DFT results

Ga₂AlAs₃ [P3m1], +3% biaxial strain in the (0001) plane
functional: PBEsol+D3(BJ)
total energy per atom referenced to zero strain: 19.41 meV atom⁻¹
⟨σ∥⟩ (tension positive): 4.545 GPa

CdZn₂O₃ [P3m1]
functional: LAK
calculated Eg^dir: 0.255 eV

Ag₃Co₃Sn₂ [P4mm]
functional: DFT (PBEsol)
formation energy from the elements: 0.12 eV/atom

MgGeO2 [Cmc21]
functional: DFT (LDA)
calculated bandgap energy: 1.77 eV

WSeS, sheet
functional: DFT (PBE)
direction-averaged hole mass mh (harmonic mean): 0.442 m0

AlB2-type ZrB₂
functional: AM05
volume per atom: 10.0 A^3/atom
measured: volume = 10.18 Å³/atom (diffraction)

Mg₂CoAlO₅ [Ima2]
functional: PBE+U
magnetization M: 0.00 Bohr magnetons per atom

ordered InP₀.₂As₀.₈ [I-4]
functional: r²SCAN0
calculated Eg^dir: 1.437 eV